Task: estimate the DFT (LDA) result for Si₅GeN₈ (#9).
Answer: calculated widest DOS gap near the Fermi level E_F 4.253 eV and calculated energy gap between occupied and unoccupied states 4.253 eV

Q: What does HSE06@PBE give for monoclinic TaLaO₄ (#14)?
A: The calculated widest DOS gap near the Fermi level E_F is 5.333 eV and the calculated energy gap between occupied and unoccupied states is 5.333 eV.

Task: estimate the WC result for neutral interstitial lithium in GeSi₅ (#156) (24-atom cell).
Answer: calculated widest DOS gap near the Fermi level E_F 0.510 eV and calculated energy gap between occupied and unoccupied states 0.000 eV

Task: estimate the DFT-PBEsol result for O substituting for N (next to 3 Si) in Zr3Si3N8 (R3) (1 in 16).
Answer: calculated widest DOS gap near the Fermi level E_F 2.395 eV and calculated energy gap between occupied and unoccupied states 0.000 eV

Task: estimate the DFT-PBEsol result for a neutral La-on-Nb antisite (site 2 of 2) in LaYNb2O8 (C2) (24-atom cell).
Answer: calculated widest DOS gap near the Fermi level E_F 2.720 eV and calculated energy gap between occupied and unoccupied states 0.359 eV

Q: What does DFT-HSE06 give for a two-dimensional crystal of SnS₂?
A: The calculated widest DOS gap near the Fermi level E_F is 2.393 eV and the calculated energy gap between occupied and unoccupied states is 2.393 eV.

Q: What does HSEsol give for a neutral missing oxygen atom (site 6 of 6) in GaAl₃O₆ (#8) (30-atom cell)?
A: The calculated widest DOS gap near the Fermi level E_F is 3.670 eV and the calculated energy gap between occupied and unoccupied states is 3.670 eV.
Experiment gives GaAl3O6 (alloy, R-3c) a band gap of 7.88 eV (film, XPS energy-loss onset).

Q: What does DFT-r2SCAN give for a neutral missing oxygen atom (next to 1 Sn) in SnK₂O₃ (#62) (24-atom cell)?
A: The calculated widest DOS gap near the Fermi level E_F is 2.192 eV and the calculated energy gap between occupied and unoccupied states is 2.192 eV.

Task: estimate the GFN1-xTB (tight binding) result for neutral antisite selenium on the sulfur sublattice in MoSSe (#62) (24-atom cell) (remark: doubtful: it relaxed to a cell whose proportions differ from the given one's by over 8%).
Answer: calculated widest DOS gap near the Fermi level E_F 1.067 eV and calculated energy gap between occupied and unoccupied states 1.067 eV
When MoSSe (Janus 1H monolayer, P3m1) is measured, the optical gap is 1.75 eV (monolayer, 77 K, photoluminescence).

Task: estimate the DFT-HSE06 result for tetragonal TiPbO₃.
Answer: calculated widest DOS gap near the Fermi level E_F 2.982 eV and calculated energy gap between occupied and unoccupied states 2.982 eV

Q: What does DFT-PBE give for SnSi₅C₆ (#156)?
A: The calculated widest DOS gap near the Fermi level E_F is 0.777 eV and the calculated energy gap between occupied and unoccupied states is 0.777 eV.

Q: What does HSEsol give for a neutral missing aluminum atom (site 1 of 3) in Al₂O₃ (#148) (70-atom cell)?
A: The calculated widest DOS gap near the Fermi level E_F is 6.290 eV, the calculated energy gap between occupied and unoccupied states is 0.467 eV, the net magnetic moment of the simulation cell (spin only) is 3 μ_B and the highest spin magnetic moment among all atomic sites is 0.349 μ_B.
Experimentally, undoped Al2O3 (hR10, R-3c) has a band gap of 8.7 eV (ceramic, >99% purity).

Q: What does TASK give for Ge3Si (P-1)?
A: The calculated widest DOS gap near the Fermi level E_F is 1.002 eV and the calculated energy gap between occupied and unoccupied states is 1.002 eV.

Task: estimate the HSEsol result for a substitutional nitrogen impurity at the oxygen site (site 2 of 3) in AlMnO₃ (#2) (1 in 18).
Answer: calculated widest DOS gap near the Fermi level E_F 2.445 eV, calculated energy gap between occupied and unoccupied states 2.445 eV, net magnetic moment of the simulation cell (spin only) 1 μ_B and highest spin magnetic moment among all atomic sites 3.275 μ_B

Q: What does HSEsol give for a substitutional gold impurity at the cadmium site in Cr₂CdSe₄ (#141) (1 in 4) (remark: doubtful: the moment doesn't fit the electron count, so bands are partly filled on this k-mesh)?
A: The calculated widest DOS gap near the Fermi level E_F is 0.860 eV, the calculated energy gap between occupied and unoccupied states is 0.000 eV, the net magnetic moment of the simulation cell (spin only) is 23.5 μ_B and the highest spin magnetic moment among all atomic sites is 3.182 μ_B.
Experimentally, undoped Cr2CdSe4 (spinel, Fd-3m) has an optical gap of 1.32 eV (298 K, optical absorption edge).

Q: What does DFT-PBEsol give for a substitutional germanium impurity at the nitrogen site in NaNO₃ (#15) (1 in 6) (remark: doubtful: the moment doesn't fit the electron count, so bands are partly filled on this k-mesh)?
A: The calculated widest DOS gap near the Fermi level E_F is 2.972 eV and the calculated energy gap between occupied and unoccupied states is 0.000 eV.

Task: estimate the LAK result for a neutral Ta-on-Nb antisite in TaNbO5 (P21/m) (28-atom cell).
Answer: calculated widest DOS gap near the Fermi level E_F 2.558 eV and calculated energy gap between occupied and unoccupied states 2.558 eV

Q: What does DFT-PBE give for AlGaO₃ (#148)?
A: The calculated widest DOS gap near the Fermi level E_F is 3.760 eV and the calculated energy gap between occupied and unoccupied states is 3.760 eV.
Experiment gives AlGaO3 (alloy, R-3c) a band gap of 6.45 eV (film, XPS energy-loss onset).

Q: What does HSE06@PBE give for Mg2Zn2S3Se (P3m1)?
A: The calculated widest DOS gap near the Fermi level E_F is 2.978 eV and the calculated energy gap between occupied and unoccupied states is 2.978 eV.

Q: What does DFT-PBE give for a neutral missing silicon atom (site 1 of 3) in SiO₂ (#5) (24-atom cell)?
A: The calculated widest DOS gap near the Fermi level E_F is 3.787 eV and the calculated energy gap between occupied and unoccupied states is 0.695 eV.
Experiment gives undoped SiO2 (phase not stated) a band gap of 9.0 eV (indirect).

Task: estimate the WC result for a neutral missing carbon atom in Al₂CO (#187) (32-atom cell) (remark: doubtful: the moment doesn't fit the electron count, so bands are partly filled on this k-mesh).
Answer: calculated widest DOS gap near the Fermi level E_F 1.342 eV and calculated energy gap between occupied and unoccupied states 0.000 eV

Q: What does DFT-PBEsol give for stannite-type SnCdCu₂S₄?
A: The calculated widest DOS gap near the Fermi level E_F is 0.378 eV and the calculated energy gap between occupied and unoccupied states is 0.027 eV.
In the lab, SnCdCu2S4 (I-42m) shows an optical gap of 1.37 eV.

Q: What does DFT-r2SCAN give for neutral antisite cadmium on the arsenic sublattice in CdAs₂ (#98) (24-atom cell)?
A: The calculated widest DOS gap near the Fermi level E_F is 0.438 eV and the calculated energy gap between occupied and unoccupied states is 0.000 eV.
In experiments on undoped CdAs2 (tetragonal, I4122), the band gap is 1.0 eV.

Q: What does PBE0@PBE give for neutral antisite arsenic on the indium sublattice (site 4 of 4) in In₇P₅As₂ (#8) (28-atom cell)?
A: The calculated widest DOS gap near the Fermi level E_F is 0.970 eV and the calculated energy gap between occupied and unoccupied states is 0.970 eV.